DFT results

NaH<sub>2</sub>N [I-4] by GGA-PBEsol -> calculated band gap 1.99 eV
TiTaC<sub>2</sub> [Pmmn], +3% shear strain between [001] and [100] by r²SCAN -> calculated band gap 0.00 eV
AlGaB<sub>2</sub>As<sub>4</sub> [P-42m] by SCAN -> calculated band gap 0.93 eV
β-Si<sub>3</sub>N<sub>4</sub>, +1.5% uniaxial strain along [0001] by WC -> calculated band gap 3.87 eV; vs experimental value: unstrained Si3N4 (amorphous): band gap 5.0 eV (approximate value)
tetragonal BaTiO<sub>3</sub> [P4mm], -4.5% uniaxial strain along [001], other dimensions held by GW (G0W0@LDA) -> calculated band gap 3.31 eV; vs experimental value: BaTiO3 (P4mm): band gap 3.3 eV (n-type)
TaNb<sub>3</sub>N<sub>4</sub> [R-3m], at 4.5 GPa by r²SCAN -> calculated band gap 0.00 eV
scheelite ThGeO<sub>4</sub> by HSE03 -> calculated band gap 5.83 eV
Ga<sub>2</sub>NCl, 2D sheet by HSE06@PBE -> calculated band gap 3.12 eV
In2YAlN4 [P3m1] by PW91 -> calculated band gap 0.75 eV
LiLaAg<sub>2</sub> [P4/mmm], -1.6% uniaxial strain along [110] by GGA-PBEsol -> calculated band gap 0.00 eV
KAgBrI [R3m] by HSE06@PBE -> calculated band gap 3.24 eV
Al<sub>3</sub>GaN<sub>4</sub> [P3m1] by GGA-PBE -> calculated band gap 3.13 eV; vs experimental value: Al3GaN4 (alloy, P63mc): band gap 5.2 eV (film, doped, 295 K, photoluminescence)
Mg<sub>4</sub>HfN<sub>4</sub> [P-43m] by HSEsol -> calculated band gap 3.40 eV
PbSrTi<sub>2</sub>O<sub>6</sub> [Amm2] by HSE -> calculated band gap 3.52 eV; vs experimental value: Pb0.5Sr0.5TiO3 (alloy): optical gap 3.55 eV (film)
LiZrPt2 [Fm-3m], at 2 GPa by r²SCAN -> calculated band gap 0.00 eV
CdZnSeTe [P3m1] by HSE -> calculated band gap 1.56 eV
BaSrHfTiO6 [F-43m] by GGA-PBE -> calculated band gap 2.48 eV
Bi<sub>3</sub>SbS<sub>3</sub>Te<sub>3</sub>, 2D sheet, +2% biaxial strain in its plane by HSE06@PBE -> calculated band gap 1.11 eV
ZrNb2 [Fd-3m] by SCAN -> calculated band gap 0.00 eV
SnGeBi<sub>4</sub>Te<sub>8</sub>, 2D sheet, +1.5% uniaxial strain in its plane, at right angles to a shortest lattice vector by GGA-PBE -> calculated band gap 0.60 eV
Ge2SSe [Pmn21] by PBE0@PBE -> calculated band gap 2.26 eV; vs experimental value: Ge2SSe (alloy, Pnma): band gap 1.28 eV (optical absorption)
Co<sub>2</sub>Ag<sub>3</sub>Ru [P2/m] by GGA-PBE -> calculated band gap 0.00 eV
Al<sub>2</sub>AsSb [Cm], Cm order with 44% unlike pairs by r²SCAN -> calculated band gap 1.04 eV
ScPb<sub>2</sub>NbO<sub>6</sub> [Pmm2], +1.6% uniaxial strain along [010], other dimensions held by HSE03 (remark: doubtful: the step to a band edge, which was taken from another method's bands, may not hold here) -> calculated band gap 3.28 eV; vs experimental value: unstrained ScPb2NbO6 (alloy, Pm-3m): band gap 3.2 eV (optical absorption edge)